DFT results

PbHg$_{3}$S$_{4}$ (I$\bar{4}$2m); r2SCAN0+SOC; cell volume per atom 27 Å³/atom
BiSb$_{3}$Se$_{4}$Te$_{2}$ (Pm); LDA; enthalpy of formation -0.2 eV/atom
Ti$_{2}$ZnN MAX phase, -1.2% [1$\bar{1}$00] uniaxial strain; HSE06; density of states within about 0.2 eV of the Fermi energy 0.340 states/eV per atom; E$_{strained}$ − E$_{unstrained}$ 1.924 meV/atom; longitudinal stress in uniaxial tension (+) or compression (−) -3.938 GPa
TiW (Imma); HSE06; computed band gap 0.0 eV
CaMn$_{3}$O$_{6}$ (R3); LDA+U; magnetization M 0.1 μB per atom
2H-gallium monosulfide, sheared by +2.25% between the [1$\bar{1}$00] and [11$\bar{2}$0] axes; rVV10; min. optical phonon freq. at Γ (imag. as negative) 23.62 cm^-1
ZrTi$_{2}$Pt$_{3}$Si$_{3}$ (P3m1); PBEsol; ε(0) 22
hexagonal GeSb4Te7 (P-3m1), -0.75% uniaxial strain along [11-20]; r2SCAN+rVV10; computed minimum direct energy gap 0.313 eV
Hf$_{2}$Pd$_{3}$Ag (P4mm), +1% [001] uniaxial strain; BEEF-vdW; cell volume per atom 18 Å³/atom
La$_{3}$YO$_{8}$ (Cm); r2SCAN; m$_{e}$* 1.40 m0
GePbCSn (P$\bar{4}$m2); HSE06; density of states within about 0.2 eV of the Fermi energy 0.108 states/eV per atom
V$_{5}$In (Cmmm), in the V$_{5}$Al lattice; r2SCAN; ρ(300 K) 46 μΩ cm
SrAg$_{2}$SiS$_{3}$Se (P1); HSE06; computed band gap 1.5 eV
Ti$_{2}$NbGe$_{2}$Si$_{4}$ (C222); r2SCAN; enthalpy of formation -0.5 eV/atom
pyrochlore calcium pyrotantalate, uniaxially strained by -4.5% along [111], zero transverse strain; r2SCAN; ⟨d$_{NN}$⟩ 2.020 angstrom; shortest bond length from O to its first coordination sphere 1.929 angstrom; d$_{max}$ from O to its first coordination shell 2.235 angstrom
3R-niobium disulphide, sheared by +1.5% between the [11$\bar{2}$0] and [1$\bar{1}$00] axes; HSE06+D3(BJ); min. optical phonon freq. at Γ (imag. as negative) 236.9 cm^-1
ordered Mg$_{0.25}$Zn$_{0.75}$Se$_{0.75}$Te$_{0.25}$ (Pmm2); PBEsol; cell volume per atom 25 Å³/atom
MnP-type platinum monogermanide, -1.5% (001) biaxial strain; r2SCAN; cell volume per atom 16 Å³/atom; vs experiment: unstrained PtGe (Pnma): volume 16.14 Å³/atom (diffraction)
rhombohedral antimony tritelluride, sheared by +1.2% between the [11$\bar{2}$0] and [0001] axes; BEEF-vdW; E$_{strained}$ − E$_{unstrained}$ 0.225 meV/atom; shear stress τ 0.169 GPa
InGa2Al3As6 (P3m1); SOGGA; cell volume per atom 23 Å³/atom
LaCoAl$_{5}$ (P4/mmm), pressure: 4.5 GPa; r2SCAN (remark: without LO-TO splitting); maximum zone-center phonon frequency (no LO-TO splitting) 400 cm^-1
CoAu$_{2}$CuSn$_{2}$ (Immm), -1.5% [100] uniaxial strain; PBEsol (remark: not the ground state); density of states within about 0.2 eV of the Fermi energy 0.612 states/eV per atom; spin polarization ratio near the Fermi energy -31.80 %; max. atomic spin moment m$_{s}$ 0.853 μB; E$_{strained}$ − E$_{unstrained}$ 0.946 meV/atom; longitudinal stress in uniaxial tension (+) or compression (−) -1.099 GPa
body-centered cubic metallic lithium; LDA; cell volume per atom 19 Å³/atom; vs experiment: volume 21.61 Å³/atom (293 K, diffraction)
Ca$_{2}$Mg$_{3}$Cu (R$\bar{3}$m); AM05 (remark: without LO-TO splitting); maximum zone-center phonon frequency (no LO-TO splitting) 331 cm^-1
RaSrS2 (R-3m); r2SCAN; cell volume per atom 32 Å³/atom
K$_{3}$GaP$_{2}$O$_{8}$ (C2/m); r2SCAN; cell volume per atom 13 Å³/atom
LiAlSe2O8 (C2/m); r2SCAN; a-axis length 8.010 angstrom; length of lattice vector b 5.315 angstrom; c 6.525 angstrom; density ρ 3.827 g/cm3; ⟨d$_{NN}$⟩ 1.683 angstrom; lattice angle β of the conventional cell 92.52 degrees
ordered BeZnTe$_{0.5}$Se$_{1.5}$ (Pm), -1% (100) biaxial strain; r2SCAN; cell volume per atom 21 Å³/atom
Cd$_{3}$Be$_{2}$S$_{4}$Se (R3m); HSE06; enthalpy of formation -0.8 eV/atom
cesium hexafluorotantalate(V) (CsTaF$_{6}$) (Fm$\bar{3}$m); SCAN; cell volume per atom 29 Å³/atom
CsBeBr3 (Cmc21); PET-OMat-S+D3(BJ) (machine-learned potential) (remark: doubtful: it relaxed to a cell whose proportions differ from the given one's by over 8%); incompressibility 10 GPa
Al$_{2}$GeS (I$\bar{4}$2d), -0.5% (110) biaxial strain; LDA; min. optical phonon freq. at Γ (imag. as negative) 91.37 cm^-1